rVV10 gives VF₂Cl₂ (space group P2/c) (pressure: 4.5 GPa) (remark: without LO-TO splitting) a highest phonon wavenumber at q = 0 (without LO–TO splitting) of 595 cm⁻¹.
PBEsol gives ordered Sn₁.₅Si₁.₅Pb (space group P3m1) (under biaxial strain of +0.5% in the (101̄0) plane) (remark: without LO-TO splitting) a highest phonon wavenumber at q = 0 (without LO–TO splitting) of 312 cm⁻¹.
HSE06+D3(BJ) gives SNF (space group P4̄2₁c) (pressure: 4 GPa) (remark: without LO-TO splitting) a highest phonon wavenumber at q = 0 (without LO–TO splitting) of 1223 cm⁻¹.
Measurements on AgAlO2 (3-layer polytype, R-3m) find a highest zone-centre phonon of 711 cm⁻¹ (powder, Raman). HISS predicts that AgAlO2 (space group I-42d) (remark: without LO-TO splitting) has a highest phonon wavenumber at q = 0 (without LO–TO splitting) of 834 cm⁻¹.
HSE06 predicts that Ti3Sn (space group Pm-3m) (-0.5% uniaxial strain along [111]) (remark: without LO-TO splitting) has a highest phonon wavenumber at q = 0 (without LO–TO splitting) of 261 cm⁻¹.
PBEsol predicts that ordered In₀.₇₅Ga₀.₂₅Sb (space group I4̄2m) (remark: without LO-TO splitting) has a highest phonon wavenumber at q = 0 (without LO–TO splitting) of 202 cm⁻¹.
HSE06 gives V2WC2 (space group R3m) (remark: without LO-TO splitting) a highest phonon wavenumber at q = 0 (without LO–TO splitting) of 733 cm⁻¹.
SevenNet-l3i5 (machine-learned potential) gives MgTiCuZn (space group F4̄3m) (+3% (110) biaxial strain, out-of-plane dimension fixed) (remark: without LO-TO splitting) a highest phonon wavenumber at q = 0 (without LO–TO splitting) of 250 cm⁻¹.